At the HSE06+D3 level, SbTe2F6 (P-1) shows a V/N of 18.7 Å^3/atom. As measured, it has a volume of 19.62 Å³/atom (diffraction). At the DFT (r2SCAN) level, the (001) surface of Pt6Si5 (P21/m) shows a surface formation energy of 1.56 J m-2. At the DFT (r2SCAN) level, ZnAl2GeN4 (Pc) shows a shear modulus G of 117 GPa and a Young's modulus (Y) of 294 GPa. According to DFT (r2SCAN), CuIn3Sb2Te2 (P-4m2) has a net magnetic moment μ of 0.00 μB per atom. At the DFT (r2SCAN) level, Y4CuS3 (R-3m) shows a theoretical bandgap energy of 0.00 eV. According to DFT (r2SCAN), PtCu3 (Pm-3m) has a V/N of 12.5 Å^3/atom. At the r2SCAN+rVV10 level, a neutral Zn vacancy in AgCuZnSnTe4 (I-4) shows a net moment change per monovacancy (ΔM_vac) of 0.00 Bohr magnetons. According to r2SCAN+rVV10, Li5Ca2Zn12 (R-3m) has a net magnetic moment μ of 0.00 μB per atom.